{"formula": "In3Al2N3Sb2", "sg": "Imm2", "xc": "DFT-PBEsol", "cell volume per atom [Å³/atom]": 19}
{"formula": "Fe-Co-Ni compound FeCo3Ni3", "sg": "R3m", "xc": "SevenNet-0 (machine-learned potential)", "lowest zone-center optical phonon frequency (negative if imaginary) [cm-1]": 46.69}
{"formula": "Pt-Al compound Pt5Al", "sg": "Cmmm", "xc": "PET-OMat-S (machine-learned potential)", "bulk elastic modulus [GPa]": 225}
{"formula": "Ti-Ir-Ni compound Ti4IrNi3", "sg": "R-3m", "xc": "SOGGA", "DOS within ~0.2 eV of EF [states/eV per atom]": 1.209}
{"formula": "YAlTa2O8", "sg": "I-4", "xc": "MACE-MPA-0 (machine-learned potential)", "elastic constant C11 [GPa]": 380.8, "elastic constant C12 [GPa]": 148.3, "elastic constant C13 [GPa]": 101.4, "elastic constant C33 [GPa]": 191.0, "elastic constant C44 [GPa]": 3.77}
{"formula": "Ir2BC", "sg": "P-6m2", "xc": "DFT-PBEsol", "E_f [eV/atom]": 0.5}
{"formula": "cesium indium zinc fluoride (CsInZnF6)", "sg": "P312", "xc": "PET-MAD-S 1.6+D3(BJ) (machine-learned potential)", "bulk elastic modulus [GPa]": 36}
{"formula": "lithium tin sulfide (Li4SnS4)", "sg": "I-42m", "xc": "DFT-r2SCAN", "remark": "without LO-TO splitting", "highest phonon wavenumber at q = 0 (without LO–TO splitting) [cm-1]": 407}
{"formula": "Mo15Co", "sg": "Pm-3m", "case": "+0.75% uniaxial strain along [111]", "xc": "DFT-PBEsol", "net spin moment [μ_B/atom]": 0.1}
{"formula": "iron cobalt copper boride (Fe2CoCuB4)", "sg": "Imm2", "case": "-2.4% axial strain in the [100] direction", "xc": "DFT-PBEsol", "calculated bandgap [eV]": 0.0}
{"formula": "GeSi13", "sg": "Cm", "case": "1.5 GPa", "xc": "HSE06@PBE", "calculated smallest direct gap [eV]": 1.283}
{"formula": "rubidium thallium indium chloride (RbTlIn2Cl4)", "sg": "P2/m", "xc": "HSE12", "calculated smallest direct gap [eV]": 2.940}
{"formula": "potassium lithium scandium bromide (K2LiScBr6)", "sg": "P4/mbm", "xc": "DFT (LDA)", "calculated bandgap [eV]": 1.1}
{"formula": "CaMgAg3AuIn2", "sg": "R3m", "case": "R3m ordering, 50% unlike pairs", "xc": "DFT-r2SCAN", "calculated bandgap [eV]": 0.0}
{"formula": "Ba-Mg-Ga compound BaMg5Ga2", "sg": "Immm", "xc": "WC", "DOS within ~0.2 eV of EF [states/eV per atom]": 0.406}
{"formula": "C24H12Cl4N4O2S8", "sg": "P-1", "case": "1.5 GPa", "experiment": "C24H12Cl4N4O2S8 (P-1): a = 3.757, b = 12.243, c = 15.804 Å (293.1 K, X-ray diffraction, on the paper's own axes)", "xc": "r²SCAN+D3(BJ)", "cell parameter a [angstrom]": 3.577, "lattice constant b [angstrom]": 11.68, "cell length c [angstrom]": 15.51, "density [g/cm³]": 2.063, "mean NN distance [angstrom]": 1.303, "shortest center-to-vertex distance in the S coordination polyhedron [angstrom]": 1.711}
{"formula": "AgGaTe2", "sg": "I-42d", "experiment": "band gap 1.36 eV", "xc": "DFT-PBEsol", "calculated smallest direct gap [eV]": 0.281}
{"formula": "LiLuNiSi", "sg": "F-43m", "xc": "DFT-r2SCAN", "cell parameter a [angstrom]": 6.090, "density [g/cm³]": 7.902, "mean NN distance [angstrom]": 2.637}
{"formula": "barium zinc selenide (Ba3ZnSe4)", "sg": "R-3c", "xc": "GW (G0W0@HSE06)", "calculated smallest direct gap [eV]": 3.169, "median ħω of optical transitions [eV]": 6.965}
{"formula": "ordered In0.5Ga0.5P", "sg": "P3m1", "case": "+1.5% (0001) biaxial strain, out-of-plane dimension fixed", "xc": "AM05", "direction-averaged hole mass mh (harmonic mean) [m0]": 0.164}
{"formula": "Hf2IrSi2", "sg": "C2/m", "case": "at 6 GPa", "xc": "DFT-r2SCAN", "DOS within ~0.2 eV of EF [states/eV per atom]": 0.414}
{"formula": "scandium cobalt gallium germanide (Sc3CoGa3Ge2)", "sg": "P-62m", "case": "+0.75% axial strain in the [1-100] direction", "xc": "DFT-r2SCAN", "cell parameter a [angstrom]": 6.665, "cell length c [angstrom]": 3.931, "density [g/cm³]": 6.048, "mean NN distance [angstrom]": 2.572, "shortest center-to-vertex distance in the Sc coordination polyhedron [angstrom]": 2.637, "distance from Sc to its farthest first-shell neighbor [angstrom]": 3.152}
{"formula": "Pt-Ni compound PtNi", "sg": "Pmmn", "case": "-2% axial strain in the [001] direction", "xc": "EAM (force field)", "cell volume per atom [Å³/atom]": 13}
{"formula": "FeNi9Zn2", "sg": "P4/mmm", "case": "-1% biaxial strain in the (001) plane", "xc": "DFT-r2SCAN", "DOS within ~0.4 eV of EF [states/eV per atom]": 0.731, "spin polarization around the Fermi energy [%]": -49.71, "largest atomic spin magnetic moment [μ_B]": 3.073}